{"compound": "MgZr3O", "space_group": "Cmcm, no. 63", "method": "DFT (r2SCAN)", "degree of elongation of the equilibrium particle shape": 1.05, "ECS flatness": 1.003, "percentage area of the main crystallographic form in the equilibrium habit [%]": 24, "average surface energy of the equilibrium crystal shape [J/m2]": 1.62, "E_f of a 5 nm nanoparticle [eV per atom]": -0.896, "Wadell sphericity of the Wulff polyhedron": 0.95}
{"compound": "Ag2MgSiSe4", "space_group": "I-42m, no. 121", "method": "DFT (r2SCAN)", "B0 [GPa]": 54}
{"compound": "Ho4O4S3", "space_group": "Amm2, no. 38", "method": "r2SCAN+rVV10", "formation energy [eV per atom]": -3.3}
{"compound": "beta-VTeO4", "method": "r2SCANh", "atomic volume [Å³/atom]": 13, "experimental value": "volume = 13.41 Å³/atom (diffraction)"}
{"compound": "RhPd2", "space_group": "P-3m1, no. 164", "method": "DFT (r2SCAN)", "atomic volume [Å³/atom]": 15}
{"compound": "Hf5ZrN6", "space_group": "P3m1, no. 156", "system": "(10-10) surface", "method": "the study of adsorption in HSE06 (starting from r2SCAN's structures)", "remark": "on one of two sides that nearly tie", "DFT-HSE06 adsorption energy of atomic hydrogen [eV]": -0.91, "HSE06 adsorption energy difference ΔE_H* − ΔE_N* [eV]": 0.06}
{"compound": "Ca3SnSe4", "space_group": "R-3m, no. 166", "method": "r2SCAN+rVV10", "density [g/cc]": 4.38, "cohesion energy [eV per atom]": 4.45}
{"compound": "Zr15SnO32", "space_group": "P1, no. 1", "method": "DFT (r2SCAN)", "atomic volume [Å³/atom]": 12}
{"compound": "Ti2TaC3", "space_group": "Immm", "system": "(130) surface", "method": "RPBE", "remark": "on (130), O next to Ta, H to C and Ta", "dissociative adsorption barrier of gas-phase H2O (RPBE) [eV]": 0.22, "activation barrier Ea for H2O(ads) dissociation calculated with the RPBE functional [eV]": 0.54, "transition-state energy ETS for dissociative adsorption of H2O with the RPBE functional [eV]": 0.22}
{"compound": "Ba2Pt3", "space_group": "Cmce, no. 64", "method": "DFT (r2SCAN)", "calculated bandgap energy [eV]": 0.0}
{"compound": "Ca3Si2P4", "space_group": "P21/c, no. 14", "system": "start: r²SCAN", "method": "GW (G₀W₀@r2SCAN)", "calculated bandgap energy [eV]": 1.9}
{"compound": "ZrZn3", "space_group": "P63/mmc, no. 194", "system": "(11-20) surface", "method": "DFT (r2SCAN)", "surface energy [J/m2]": 1.4}
{"compound": "Ca5Au2", "space_group": "C2/c, no. 15", "system": "(111) surface", "method": "DFT (r2SCAN)", "workfunction [eV]": 2.7}
{"compound": "LiNbO3-type ZnSnO3", "space_group": "R3c", "method": "r2SCAN, with faces that a learned potential relaxed and DFT didn't", "formation energy of a 5 nm nanoparticle from MLIP-relaxed slabs (no DFT relaxation) [eV per atom]": -1.585}
{"compound": "NaYMgWO6", "space_group": "P21, no. 4", "system": "(001) surface", "method": "DFT (r2SCAN)", "remark": "may be polar", "surface energy [J/m2]": 1.9}
{"compound": "Cu2CrSe4", "space_group": "P-42m, no. 111", "method": "r2SCAN+rVV10", "B0 [GPa]": 30}